First-principles data

compound; space group; system; method; remark; result; experimental value
strontium bismuth tantalum oxide Sr₂BiTaO₆; R3̄; -; DFT-HSE06; -; calculated band gap 3.45 eV; -
La₄N₂S₃; Pnnm; -; r2SCAN+D3(BJ)-ATM; without LO-TO splitting; highest zone-center phonon 513 cm⁻¹; -
SnSi5C6; Cm; -; GFN1-xTB (tight binding); -; calculated band gap 2.59 eV; -
ZnSO₄ (zinc sulphate); F4̄3m; -; SevenNet-0 (machine-learned potential); -; volume 20.1 Å³ per atom; ZnSO4 (Pnma): volume 11.55 Å³/atom (diffraction)
NaScMn4As4; C2/m; +2% biaxial strain in the (010) plane, other dimensions held; DFT-PBE; -; "density of states within about 0.2 eV of the Fermi level 0.619 states/eV per atom; spin polarisation near the Fermi level -10.49 %; largest spin moment on one atom 2.076 μB"; -
La2Ru3Pt3B4; P6/mmm; -; DFT-PBE; doubtful: it includes the strain energy of another functional's geometry; formation energy -0.48 eV per atom; -
LiMnAsO4; Pnma; +1% uniaxial strain along [001]; DFT-PBE; not the ground state; volume 12.0 Å³ per atom; -
BaTiAu4Al4; P4mm; -; DFT-PBE; -; formation energy -0.42 eV per atom; -
scandium gallium nitride Sc₃GaN₄; R3̄m; -; LDA (VWN); -; electron effective mass 0.33 electron masses; -
W2TeO9; Cmmm; -; DFT (LDA); -; hole mass (harmonic mean over directions) 1.681 m_e; -
magnesium zinc oxide Mg₅ZnO₆; P2/m; -; DFT-r2SCAN; -; calculated band gap 4.46 eV; -
lithium cobalt fluoride Li₄CoF₇; F4̄3m; -; DFT-PBE; doubtful; "lattice constant a 8.365 Å; mean distance to the nearest neighbour 1.855 Å"; -